## V3GeN (Cmcm), +2.4% biaxial strain in the (001) plane
r2SCAN meta-GGA results
maximum first-shell bond length around vanadium: 2.039 Å
lattice strain perpendicular to the (001) planes: -1.948 %

## rhombohedral BaRa2In3Si3H3 (#146)
PET-MAD-S 1.6 (machine-learned potential) results
elastic stiffness c44: 27.53 GPa
Voigt-Reuss-Hill Poisson ratio ν_VRH: 0.242
aggregate compressional wave velocity VP: 3.706 km/s
polycrystalline transverse sound velocity: 2.162 km/s
Debye temperature from elastic constants: 244.5 K

## orthorhombic CuAg3Mo2Te8 (#22)
HSE06 hybrid DFT results
theoretical direct band gap: 0.594 eV

## tetragonal NaCd2InS4 (#121)
revM06 results
theoretical Eg: 3.9 eV

## double perovskite tricalcium tungstate, +0.5% equibiaxial strain in (100)
DFT (PBEsol) results
strain energy per atom: 0.391 meV atom⁻¹
mean biaxial stress (tension positive): 1.200 GPa

## monoclinic tantalum(IV) telluride (#12), -1.5% equibiaxial strain in (100)
r²SCAN+D3(BJ) results
cell parameter a: 14.95 Å
b-axis lattice constant: 3.607 Å
c: 9.301 Å
mass per unit volume: 9.246 g/cm^3
mean nearest-neighbour distance: 2.733 Å
minimum first-shell coordination distance d_min of Ta: 2.662 Å
experimental value: TaTe2 (C2/m): a = 14.76, b = 3.63, c = 9.32 Å (X-ray diffraction at room temperature, on the paper's own axes); unstrained TaTe2 (monoclinic, C2/m): density 9.4 g/cm³ (298 K)

## orthorhombic SrLaAgSTe2 (#63)
PET-OMAD-S (machine-learned potential) results
isotropic shear modulus μ (Hill approximation): 23.85 GPa
Young's modulus (Voigt–Reuss–Hill average): 60.17 GPa
Voigt-Reuss-Hill Poisson ratio ν_VRH: 0.262
aggregate compressional wave velocity VP: 3.482 km/s
polycrystalline transverse sound velocity: 1.978 km/s
Debye temperature from elastic constants: 215.0 K

## monoclinic C7H10O5 (#4), P = 2 GPa
optB88-vdW results
theoretical Eg: 4.4 eV

## rhombohedral Ti3MnS6 (#148)
DFT (PBEsol) results
V/N: 16 Å3/atom

## monoclinic C14H24Ge2 (#12)
mTASK results
remark: doubtful
hole effective mass (harmonic mean over directions): 3.678 mₑ

## rhombohedral ScSiSe3 (#148), +3% equibiaxial strain in (0001)
rev-vdW-DF2 results
V/N: 25 Å3/atom

## antiperovskite Na3SeH
PET-MAD-S 1.6 (machine-learned potential) results
ΔHf: -0.8 eV atom⁻¹